Simulation summary

| crystal | symmetry | case | theory | remark | result | experiment |
|---|---|---|---|---|---|---|
| FeB-type zirconium monosilicide | - | (100) surface, thickness t = 6.9 Å | optB88-vdW | - | surface formation energy 2.44 J m-2 | - |
| PbCd₂Cs₃F₉ | P3̄m1, trigonal | - | PET-MAD-S 1.6+D3(BJ) (machine-learned potential) | - | E_form -2.77 eV per atom | - |
| TiO2 | Pnma | (001) surface, 9.0 Å film | DFT-PBE | - | conduction band minimum below the vacuum level 3.93 eV | TiO2 (rutile, P42/mnm): electron affinity 3.9 eV (approximate) |
| GaAu | - | slab model of the (001) surface, film thickness ~13 Å | DFT-PBE | - | a 3.715 Å; unit-cell parameter b 6.180 Å; nearest-neighbor distance averaged over all atoms 2.651 Å; out-of-plane distance between the outermost atoms 11.70 Å | - |
| SnHfS₄ | P3m1, trigonal | scandium-for-hafnium substitution (Sc_{Hf}), 1 of 4 replaced | PET-MAD-S 1.6+D3(BJ) (machine-learned potential) | - | substitution energy 0.55 eV | - |
| AlGaO₃ | R32, rhombohedral | - | GW (G0W0@PBE) | - | calculated bandgap energy 6.36 eV | AlGaO3 (alloy, R-3c): band gap 6.45 eV (film, XPS energy-loss onset) |
| Pd₃Pt₃GeSi₂ | P31m, trigonal | neutral silicon vacancy (V_{Si}), cell size N_atoms = 27 | DFT-PBE | - | electronic DOS in a window of about ±0.4 eV centered on the Fermi energy 0.355 states/eV per atom | - |
| zinc-blende gallium phosphide | - | (110) surface, thickness t = 9.6 Å | LDA (VWN) | doubtful: it includes the strain energy of another functional's geometry | surface formation energy 1.00 J m-2 | surface energy 1.9 J/m² (zinc-blende, (110) face) |
| In2TeSe | Cm | sheet, 2 layers | r2SCAN+D3(BJ) | - | average electron effective mass 0.17 m₀ | - |
| SnS (tin monosulfide) | Pnma, orthorhombic | (010) surface, thickness t = 8.0 Å | WC | - | ionization potential 5.13 eV | SnS (Pnma): ionisation energy 4.71 eV (single crystal, 300 K, XPS) |
| anatase-type zirconium dioxide | - | (001) surface, thickness t = 10.8 Å | HSE06@PBE | - | ionization potential 7.15 eV | - |
| LaSi₂NbO₈ | I4̄m2, tetragonal | neutral silicon vacancy (V_{Si}) (site 1 of 2), supercell size: 36 atoms, reference: pure elements | PET-OMat-S+D3(BJ) (machine-learned potential) | - | formation energy E_f 11.55 eV | - |
| alpha-cristobalite-like carbon dioxide | - | boron-for-carbon substitution (B_{C}), B doping level: 25% | DFT-PBEsol | - | total magnetization of the cell 0.940 μB; maximum local spin moment 0.092 μB | - |
| GeTiO3 | R-3 | sheet, 2 layers | rev-vdW-DF2 | - | conduction band minimum below the vacuum level 4.14 eV | - |
| Zr₂CN | P4/mmm, tetragonal | neutral zirconium vacancy (V_{Zr}) (next to 4 C and 2 N), cell size N_atoms = 32 | DFT-PBE | - | electronic DOS in a window of about ±0.4 eV centered on the Fermi energy 0.237 states/eV per atom | - |
| GeSiN₂O | P2₁, monoclinic | (001) surface, thickness t = 9.6 Å | MACE-MPA-0+D3(BJ) (machine-learned potential) | - | surface formation energy 1.64 J m-2 | - |
| ReMo₃S₈ | Pmm2, orthorhombic | selenium-for-sulfur substitution (Se_{S}) (site 1 of 4), 1 of 16 replaced | PBE+D3(BJ) | - | substitution energy 0.42 eV | - |
| KFeCl4 | P21/c | neutral Cl vacancy (site 2 of 4), 24-atom cell, from the pure elements | PET-OMat-S (machine-learned potential) | - | formation energy E_f 1.47 eV | - |
| wurtzite ZnTe | P63mc | (10-10) surface, 14.8 Å film | HSE06@PBE | - | conduction band minimum below the vacuum level 3.13 eV | ZnTe (F-43m): electron affinity 3.5 eV (approximate value) |
| InGaAs2 | Pmn21 | - | DFT-r2SCAN | - | a 4.147 Å; unit-cell parameter b 7.222 Å; c lattice constant 6.815 Å; density ρ 5.442 g/cm^3; nearest-neighbor distance averaged over all atoms 2.498 Å; shortest interatomic contact 2.445 Å | - |
| PbBrI | P3m1, trigonal | ultrathin sheet, 1-layer | DFT-PBEsol | - | calculated Eg^dir 3.009 eV | - |
| 4H-tin disulfide | P6₃mc, hexagonal | ultrathin sheet, thickness of 3 layers | HSE06@PBE | - | ionization potential 7.20 eV | SnS2 (P-3m1): ionisation energy 6.44 eV (single crystal, 300 K, slight surface contamination, possible band bending, XPS) |
| ZnSiPAs | R3m | (11-20) surface, 7.8 Å film | DFT-PBE | - | nearest-neighbor distance averaged over all atoms 2.321 Å; film thickness t from the outermost nuclear positions 6.829 Å; shortest interatomic contact 2.248 Å | - |
| Al2NP | P3m1 | - | DFT-PBE | without LO-TO splitting | ω_max(Γ) 633 cm-1 | - |
| Ag₃CsS₂ | C2/m, monoclinic | - | DFT-r2SCAN | - | atomic volume 24.4 Å^3/atom | volume 24.09 Å³/atom (diffraction) |
| monoclinic aluminum niobate | - | (100) surface, thickness t = 17.5 Å | DFT-PBE | - | conduction band minimum below the vacuum level 4.39 eV | - |
| Sn₂InPt₃Lu₃ | Amm2, orthorhombic | - | DFT-r2SCAN | - | density ρ 12.96 g/cm^3; nearest-neighbor distance averaged over all atoms 2.838 Å; a 3.837 Å; unit-cell parameter b 13.02 Å; c lattice constant 7.501 Å; average distance from Sn to its 4 nearest neighbors 2.768 Å | - |
| K3PtO2 | P42/mnm | (100) surface, 6.3 Å film | rev-vdW-DF2 | - | electronic DOS in a window of about ±0.2 eV centered on the Fermi energy 1.487 states/eV per atom | - |
| CdCl₂ (cadmium chloride) | R3̄m, rhombohedral | ultrathin sheet, 1-layer | vdW-DF-cx | - | cleavage energy 0.29 J m-2 | - |
| CsCrS2 | R-3m | (11-20) surface, 5.5 Å film | DFT-r2SCAN | - | net magnetic moment μ 0.58 μB per atom | - |
| TaN (tantalum nitride) | P6₃/mmc, hexagonal | (101̄0) surface, thickness t = 5.1 Å | DFT-r2SCAN | doubtful: it includes the strain energy of another functional's geometry | surface formation energy 2.25 J m-2 | - |
| InBr (indium(I) bromide) | Cmcm, orthorhombic | - | DFT (LDA) | - | calculated bandgap energy 1.01 eV | band gap 2.13 eV (single crystal, 2 K, wavelength-modulated absorption) |